tetragonal Nb5 Si3 (space group No. 140) | BEEF-vdW | heat of formation: -0.69 eV per atom; vs lab value: formation enthalpy -485.3 kJ/mol (298 K)
rock-salt MnO (space group No. 225) | DFT-PBEsol | heat of formation: -1.19 eV per atom; vs lab value: formation enthalpy -385.1 kJ/mol (cubic, 298 K)
orthorhombic La1 Ni1 (space group No. 63) | r2SCAN+rVV10 | average volume per atom: 22.3 Å^3/atom
spinel Fe2GeO4 | HSE06+D3 (remark: D3 may have made this false) | heat of formation: -1.71 eV per atom
filled skutterudite CeRu4P12 | revTPSS | computed smallest direct band-gap energy Eg,dir: 0.22 eV; vs lab value: band gap 0.08 eV (filled skutterudite, NMR)
CdSiO3 (space group P21/c) | BLYP | average volume per atom: 13.6 Å^3/atom; vs lab value: volume 12.62 Å³/atom (293 K, diffraction)
monoclinic Li2 O6 Te1 W1 (space group No. 14), structure relaxed at the r²SCAN level | an optimally tuned hybrid with spin-orbit coupling | computed smallest direct band-gap energy Eg,dir: 5.67 eV
α-KNO3 | DFT-PBE | average volume per atom: 17.0 Å^3/atom; vs lab value: volume 15.96 Å³/atom (298 K, diffraction)
YbVO4 (space group I41/amd) | r2SCANh | spin magnetic moment μS on the ytterbium atom: 0.99 μB
CsTmCdTe3 (space group Cmcm), on the r2SCAN+rVV10 structure | G₀W₀@HSE06 (remark: 4f levels left out) | computed band gap Eg: 2.97 eV; vs lab value: band gap 2.01 eV (orthorhombic)
NaCrSi2O6 pyroxene | revPBE+D3 | spin magnetic moment μS on the chromium atom: 2.36 μB; vs lab value: ordered moment 2.3 μB (for Cr)
sulvanite-type Cu3NbS4 | r2SCAN+D3 | heat of formation: -0.67 eV per atom